Calculated properties

crystal  space group  system  method  remark  result  experiment
FeCo7  Fm-3m  -  r2SCAN, quasi-harmonic to first order  -  r2SCAN-calculated average linear thermal expansivity at T = 300 K 9.51 10⁻⁶/K; r²SCAN mean coefficient of linear thermal expansion (CLTE) between 300 and 1000 K 10.2 10⁻⁶/K; thermodynamic Gruneisen parameter γ_th at T = 300 K from the r2SCAN meta-GGA 1.63; α_V B_T (300 K, r²SCAN) 5.72 MPa/K  -
Y2NiB10  Pbam  -  r2SCAN, for the best-conducting or the mean polarisation  above a zero of ε1 at 1.62 eV that is too damped to count  lowest plasmon resonance energy (max-conductivity or avg. polarization) 20.10 eV  -
(221)-oriented NiZn4 surface  P213  ISPIN = 1  r²SCAN  -  surface energy σ 1.30 J m-2  -
Na2MnS2  Ibam  -  r2SCAN+rVV10  -  shear elastic modulus 18 GPa; E 45 GPa  -
YBi3O6  R-3  -  HSE06  -  calculated band gap E_g 3.51 eV  -
V3N2  P31m  -  r²SCAN  -  maximum local magnetic moment 0.74 Bohr magnetons; net magnetization 0.04 T; Fermi-level spin polarization magnitude 4 %; energy of the lowest non-ferromagnetic order relative to the ferromagnetic state -9 meV per magnetic atom  -
baddeleyite-type tantalum oxynitride  -  -  QSGW with the vertex  -  fundamental gap from vertex-corrected quasiparticle self-consistent GW 3.47 eV; minimum direct band gap from QSGW with vertex corrections 3.72 eV  band gap 2.4 eV (powder, diffuse reflectance), smallest direct gap 2.67 eV (powder, optical)
Pd6AlSe2  I4mm  -  r²SCAN  -  intraband plasma energy at the r2SCAN level 2.91 eV; ρ(300 K) for 8 nm × 8 nm wire from r2SCAN 76.8 micro-ohm cm; r2SCAN electron-phonon resistivity at 77 K in the Ziman approximation 16.87 micro-ohm cm; Drude momentum relaxation time at T = 300 K calculated with r²SCAN 7.2 fs; phonon-limited (1/ρ)(dρ/dT) at T = 300 K from r2SCAN 0.344 % per K; ratio of the largest to the smallest principal resistivity calculated with r2SCAN 2.35  -